First-principles data

| Compound | Symmetry | Case | Functional | Computed band gap [eV] | expt. |
|---|---|---|---|---|---|
| tetragonal ordered Mg$_{0.5}$Cd$_{0.5}$Te | P-4m2, no. 115 | - | LDA | 1.22 | - |
| tetragonal Ni$_{4}$Zn$_{3}$Al | I4/mmm, no. 139 | - | r2SCAN+rVV10 | 0.00 | - |
| YInSiGeO7 | P1 | - | DD-RSH-CAM+SOC | 7.15 | - |
| orthorhombic ordered HgSe$_{0.75}$S$_{0.25}$ | Amm2, no. 38 | ε_[010] = -1.5%, uniaxial | GGA-PBEsol | 0.00 | - |
| ZnTiN2 | P3m1 | on the lattice of ZnHfN2 | B1WC | 2.25 | - |
| orthorhombic Fr$_{4}$AgBr$_{3}$ | Cmmm, no. 65 | - | optB88-vdW | 1.93 | - |
| monoclinic SrV$_{2}$O$_{6}$ | C2/m, no. 12 | under an applied pressure of 2 GPa | r²SCAN | 2.74 | - |
| orthorhombic Sr$_{2}$CuO$_{3}$ | Immm, no. 71 | ε_[001] = -2%, uniaxial | HISS | 0.00 | unstrained Sr2CuO3 (Immm): optical gap 1.5 eV (roughly, the absorption edge, at an unstated temperature) |